Calculated properties

Task: estimate the DFT-r2SCAN result for Br₄Cl₂TeTl₂ in C2/m, no. 12.
Answer: lattice constant a 12.59 Å, lattice constant b 7.539 Å and lattice constant c 7.676 Å

Q: What does DFT-PBEsol give for H substituting for O (4-fold site) in GdNbO4 in C2/c (3.12% H)?
A: The lattice constant a is 7.037 Å, the lattice constant b is 11.03 Å, the lattice constant c is 5.075 Å, the mean distance from the doped site to its nearest neighbour is 1.905 Å and the change in volume per atom is -0.032 %.

Task: estimate the DFT-r2SCAN result for ordered InP₀.₇₅Sb₀.₂₅ in P1, no. 1.
Answer: lattice constant a 4.278 Å, lattice constant b 7.428 Å and lattice constant c 14.69 Å

Task: estimate the DFT-r2SCAN result for a substitutional vanadium impurity at the scandium site in discandium carbide (Sc₂C) in P-3m1, no. 164 (1 in 18).
Answer: lattice constant a 3.297 Å, lattice constant c 5.603 Å, mean distance from the doped site to its 3 nearest neighbours 1.970 Å and change in volume per atom -2.565 %

Q: What does DFT-r2SCAN give for Ag₆Pd₇ in R-3m, no. 166?
A: The lattice constant a is 5.226 Å, the lattice constant c is 27.46 Å, the density is 10.68 g/cm³, the mean distance to the nearest neighbour is 2.691 Å and the shortest distance between two atoms is 2.592 Å.

Q: What does r²SCAN+D3(BJ) give for TaSnSSe3 in Pm?
A: The lattice constant a is 6.022 Å, the lattice constant b is 3.630 Å, the lattice constant c is 6.717 Å, the density is 6.432 g/cm³, the mean distance to the nearest neighbour is 2.562 Å and the β of the conventional cell is 91.12 °.

Task: estimate the DFT-r2SCAN result for a substitutional copper impurity at the platinum site in B₂Ca₃PdPt₆ in C2/m, no. 12 (1 in 18).
Answer: lattice constant a 9.454 Å, lattice constant b 5.506 Å, lattice constant c 8.190 Å, mean distance from the doped site to its 2 nearest neighbours 2.210 Å and change in volume per atom -0.500 %

Task: estimate the DFT-r2SCAN result for a substitutional sulfur impurity at the oxygen site in plattnerite (plumbic oxide) (1 in 16).
Answer: lattice constant a 5.072 Å, lattice constant c 3.440 Å, mean distance from the doped site to its 3 nearest neighbours 2.523 Å and change in volume per atom 3.989 %

Task: estimate the DFT-r2SCAN result for In substituting for Hg in Ag2HgSnTe4 in I-42m (1 in 4).
Answer: lattice constant a 6.553 Å, lattice constant c 12.78 Å, mean distance from the doped site to its 4 nearest neighbours 2.857 Å and change in volume per atom 0.558 %

Q: What does DFT-r2SCAN give for Zn substituting for Au (site 2 of 2) in ScAuO3 in Cmmm (1 in 6)?
A: The lattice constant a is 8.032 Å, the lattice constant b is 10.03 Å, the lattice constant c is 3.149 Å, the mean distance from the doped site to its 4 nearest neighbours is 1.899 Å and the change in volume per atom is -1.402 %.

Q: What does DFT-r2SCAN give for a substitutional lanthanum impurity at the yttrium site in Mg₇RuY₃ in P6₃/mmc, no. 194 (1 in 12)?
A: The lattice constant a is 10.24 Å, the lattice constant c is 6.064 Å, the mean distance from the doped site to its 2 nearest neighbours is 2.719 Å and the change in volume per atom is 0.742 %.

In the lab, NiPbF6 (R-3) shows a = 5.21, c = 14 Å (diffraction).
Q: What does DFT-r2SCAN give for NiPbF6 in R-3?
A: The lattice constant a is 5.105 Å, the lattice constant c is 14.20 Å, the density is 5.906 g/cm³, the mean distance to the nearest neighbour is 1.993 Å and the shortest distance between two atoms is 1.979 Å.

Q: What does DFT-r2SCAN give for Ag₅Ti₂ in I4/mmm, no. 139?
A: The lattice constant a is 2.922 Å, the lattice constant c is 28.19 Å, the density is 8.765 g/cm³, the mean distance to the nearest neighbour is 2.862 Å and the shortest distance between two atoms is 2.791 Å.

Q: What does DFT-r2SCAN give for As substituting for Si in Mn3Si in Fm-3m (1 in 8) (remark: doubtful: the cells may be in different spin or electronic states, so their differences needn't come from the stated change)?
A: The lattice constant a is 5.649 Å, the mean distance from the doped site to its 8 nearest neighbours is 2.452 Å and the change in volume per atom is 4.337 %.

Task: estimate the DFT-HSE06 result for V substituting for Ti (5-fold site) in TiO2(B) in C2/m (1 in 12).
Answer: lattice constant a 12.15 Å, lattice constant b 3.723 Å, lattice constant c 6.519 Å, mean distance from the doped site to its 5 nearest neighbours 1.889 Å and change in volume per atom -0.215 %

Q: What does DFT-r2SCAN give for a substitutional antimony impurity at the germanium site (site 2 of 13) in ordered Ge₆.₅Si₀.₅C in P1, no. 1 (1 in 26)?
A: The lattice constant a is 3.866 Å, the lattice constant b is 6.621 Å, the lattice constant c is 13.01 Å, the mean distance from the doped site to its 2 nearest neighbours is 2.402 Å and the change in volume per atom is 1.927 %.

Q: What does DFT-r2SCAN give for Al₇As₂P₅ in Cm, no. 8?
A: The lattice constant a is 17.05 Å, the lattice constant b is 3.915 Å and the lattice constant c is 9.582 Å.

Task: estimate the DFT-HSE06 result for lithium tetraselenophosphate (Li₃PSe₄) in I-42m, no. 121.
Answer: lattice constant a 5.898 Å, lattice constant c 10.56 Å, density 3.325 g/cm³, mean distance to the nearest neighbour 2.342 Å and mean distance from Li to its 4 nearest neighbours 2.569 Å

Task: estimate the DFT-HSE06 result for O₆Ra₂SbSc in Fm-3m, no. 225.
Answer: lattice constant a 8.308 Å, density 8.278 g/cm³, mean distance to the nearest neighbour 2.209 Å and mean distance from Ra to its 12 nearest neighbours 2.938 Å

Task: estimate the DFT-r2SCAN result for Hg substituting for In (next to 2 N) in In5NAs4 in Imm2 (1 in 15).
Answer: lattice constant a 4.241 Å, lattice constant b 20.90 Å, lattice constant c 5.817 Å, mean distance from the doped site to its 2 nearest neighbours 2.413 Å and change in volume per atom 1.612 %

Task: estimate the DFT-r2SCAN result for a substitutional lutetium impurity at the calcium site in CaSb₂Ti in R3m, no. 160 (1 in 7).
Answer: lattice constant a 4.106 Å, lattice constant c 21.74 Å, mean distance from the doped site to its 6 nearest neighbours 3.103 Å and change in volume per atom -1.120 %

Task: estimate the DFT-r2SCAN result for La6Ag5Al in Cmmm.
Answer: lattice constant a 5.367 Å, lattice constant b 16.17 Å, lattice constant c 7.699 Å, density 6.957 g/cm³, mean distance to the nearest neighbour 3.265 Å and shortest distance between two atoms 3.206 Å

Q: What does r²SCAN+D3(BJ) give for Ta substituting for Hf (site 1 of 3) in Hf3Ti2Se9Te in P3m1 (1 in 9)?
A: The lattice constant a is 3.675 Å, the lattice constant c is 31.02 Å, the mean distance from the doped site to its 6 nearest neighbours is 2.609 Å and the change in volume per atom is -1.191 %.

Q: What does DFT-r2SCAN give for C₃Nb₂Zr₂ in R3m, no. 160?
A: The lattice constant a is 3.251 Å and the lattice constant c is 31.20 Å.

Q: What does DFT-r2SCAN give for a substitutional indium impurity at the aluminum site in AlBa₃N₃ in P6₃/m, no. 176 (1 in 6)?
A: The lattice constant a is 8.144 Å, the lattice constant c is 5.679 Å, the mean distance from the doped site to its 3 nearest neighbours is 2.108 Å and the change in volume per atom is 0.566 %.

Q: What does DFT-HSE06 give for lutetium(III) oxide (Lu₂O₃) in R-3c, no. 167?
A: The lattice constant a is 5.648 Å and the lattice constant c is 14.90 Å.

As measured, WSi2 (P6222) has a = 4.614, c = 6.414 Å (hexagonal).
Task: estimate the DFT-r2SCAN result for hexagonal WSi2 in P6222.
Answer: lattice constant a 4.581 Å and lattice constant c 6.613 Å

Q: What does DFT-r2SCAN give for Ta3Te4 in P63/m?
A: The lattice constant a is 10.78 Å, the lattice constant c is 3.636 Å, the density is 9.556 g/cm³, the mean distance to the nearest neighbour is 2.810 Å and the shortest distance between two atoms is 2.789 Å.

Q: What does DFT-r2SCAN give for BaPtZn in P-6m2, no. 187?
A: The lattice constant a is 4.420 Å, the lattice constant c is 4.627 Å, the density is 8.438 g/cm³, the mean distance to the nearest neighbour is 2.849 Å and the shortest distance between two atoms is 2.552 Å.

Q: What does DFT-r2SCAN give for a substitutional platinum impurity at the nickel site in IrNi₂ in I4/mmm, no. 139 (1 in 18)?
A: The lattice constant a is 2.632 Å, the lattice constant c is 10.41 Å, the mean distance from the doped site to its 12 nearest neighbours is 2.602 Å and the change in volume per atom is 1.786 %.

Q: What does DFT-r2SCAN give for a substitutional cobalt impurity at the boron site in cubic boron monoarsenide in F-43m, no. 216 (1 in 27)?
A: The lattice constant a is 4.807 Å, the mean distance from the doped site to its 4 nearest neighbours is 2.216 Å and the change in volume per atom is 1.442 %.

Task: estimate the r²SCAN+D3(BJ) result for Cr substituting for Si in SiS2 in P21/c (1 in 12).
Answer: lattice constant a 6.215 Å, lattice constant b 7.750 Å, lattice constant c 5.879 Å, mean distance from the doped site to its 4 nearest neighbours 2.188 Å and change in volume per atom 0.013 %